Computed values

Formula & Space group & Functional & Volume [Å³ per atom] & experiment \\
\hline
La8CoCu2 & C2/m & r²SCAN & 31.3 & - \\
monoclinic Cu₃RuCl₂F₆ & C2/m & r²SCAN & 14.5 & - \\
tetragonal SrLaAu$_2$ & P4/mmm & r²SCAN & 26.9 & - \\
MgPd7Sb2As2 & I4/mmm & r²SCAN & 19.1 & - \\
C6H18Cl2N2O4 & P1 & r2SCAN+rVV10 & 8.8 & volume 9.15 Å³/atom (100 K, diffraction) \\
KAgNpBr6 & P-31c & r2SCAN+U & 36.5 & - \\
orthorhombic NbOF$_3$ & P2$_1$2$_1$2$_1$ & r²SCAN & 13.3 & - \\
Hf3RuGa3 & Cmcm & r²SCAN & 17.6 & - \\
monoclinic GdCuTeS & P2$_1$/c & r²SCAN & 22.0 & - \\
Sn5PTe4 & Imm2 & r2SCAN+rVV10 & 29.9 & - \\
triclinic C$_{30}$H$_{22}$N$_8$O$_2$ & P-1 & r2SCAN+rVV10 & 9.5 & - \\
NpPu2F11 & Ibam & r2SCAN+U & 17.4 & - \\
tetragonal SrAg$_2$Sb$_2$ & P4/nmm & r2SCAN+rVV10 & 25.7 & - \\
tetragonal CuAg$_3$ & P4/nmm & r²SCAN & 15.8 & - \\
cubic SrMg$_3$Rh & Pm-3m & r²SCAN & 25.7 & - \\
orthorhombic Er$_2$CuGe$_6$ & Amm2 & r²SCAN & 19.0 & - \\
NbVRu2Sb2 & Pm & r²SCAN & 18.8 & - \\
monoclinic Tl$_2$Au$_2$P$_2$Se$_6$ & C2/m & r2SCAN+rVV10 & 26.0 & volume 25.81 Å³/atom (175 K, diffraction) \\
hexagonal Nb$_2$Cu$_3$Al & P6$_3$/mmc & r²SCAN & 14.1 & - \\
orthorhombic HfCrSi$_2$ & Pbam & r²SCAN & 14.5 & - \\
tetragonal Ni$_4$Au & I4/m & r²SCAN & 12.0 & - \\
tetragonal CuMg$_5$Ni$_2$O$_8$ & P4/mmm & r2SCAN+U & 9.2 & - \\
Cs3TbBi2Te6 & C2/m & r2SCAN+rVV10 & 40.0 & - \\
triclinic C$_{12}$H$_{12}$O$_3$SeW & P-1 & r2SCAN+rVV10 & 10.7 & - \\
Gd3CoGe2 & Pnma & r²SCAN & 22.9 & - \\
tetragonal Ta$_2$VPd$_9$ & P4/mmm & r²SCAN & 15.2 & - \\
monoclinic Sr$_3$USc$_2$As$_6$ & C2/m & r2SCAN+rVV10 & 25.6 & - \\
orthorhombic V$_6$FeRh & Cmmm & r²SCAN & 12.9 & - \\
monoclinic Pt$_5$Bi$_2$ & C2/c & r²SCAN & 19.8 & - \\
NbO(N2H6)F5·H2O & Pnma & r2SCAN+rVV10 & 8.4 & - \\
monoclinic Bi$_2$CoTiO$_6$ & Pm & r2SCAN+U & 13.9 & - \\
orthorhombic Ra$_2$UO$_3$N & Immm & r²SCAN & 19.4 & - \\